Computed values

compound, symmetry, system, experiment, theory, result
Ba4Cs2Ge6Hf2N17Sc20, "I4/mmm, tetragonal", -, -, r2SCAN meta-GGA, bulk modulus 54 GPa
BH3NO4P, "P3, trigonal", -, -, HSE06 hybrid DFT, calculated minimum direct band gap 8.11 eV
NiSn4Te2, "P-3m1, trigonal", -, -, r2SCAN meta-GGA, volume 27.4 Å^3/atom
Ag2CaGeS4, "I-42m, tetragonal", -, -, HSE06 hybrid DFT, calculated minimum direct band gap 2.53 eV
(1 0 0)-oriented CuNiO2 surface, "C2/m, monoclinic", -, -, r²SCAN+U+rVV10, specific surface energy 1.04 J/m^2
CdGeS4Sr, "Ama2, orthorhombic", -, "density = 3.908 g/cm³ (orthorhombic, X-ray density)", r²SCAN+rVV10, calculated density 3.92 g/cm3; decomposition energy (negative if stable) -32 meV per atom; atomization energy per atom 3.97 eV/atom
BeHgSe2, "I-42d, tetragonal", Li at the Be position, -, "r²SCAN, against HSE06's band edges", donor energy level below the bottom of the conduction band 1.77 eV; distance of the deepest charge transition level from the closer band edge 0.09 eV; acceptor level position above Ev 0.09 eV
(11-21)-oriented hexagonal CoNiP surface, -, -, -, RPBE, DFT (RPBE) adsorption energy for N* -0.28 eV; DFT (RPBE) adsorption energy for O* 0.04 eV; difference in energy of adsorption (N minus O) at the GGA-RPBE level -0.32 eV
BaSiF6, R-3m, -, volume = 13.08 Å³/atom (diffraction), r2SCAN meta-GGA, volume 13.1 Å^3/atom
CdGeO5Sn, "C2/c, monoclinic", -, -, "the study of doping limits (r²SCAN, against HSE06's band edges)", n-type doping limit below the conduction band minimum -0.84 eV
LaNiO4Sr, "Cmcm, orthorhombic", -, -, r2SCAN meta-GGA, volume 12.9 Å^3/atom
(2 1 0)-oriented AlGeNaO4 surface, "Pna2_1, orthorhombic", -, -, r2SCAN meta-GGA, specific surface energy 1.14 J/m^2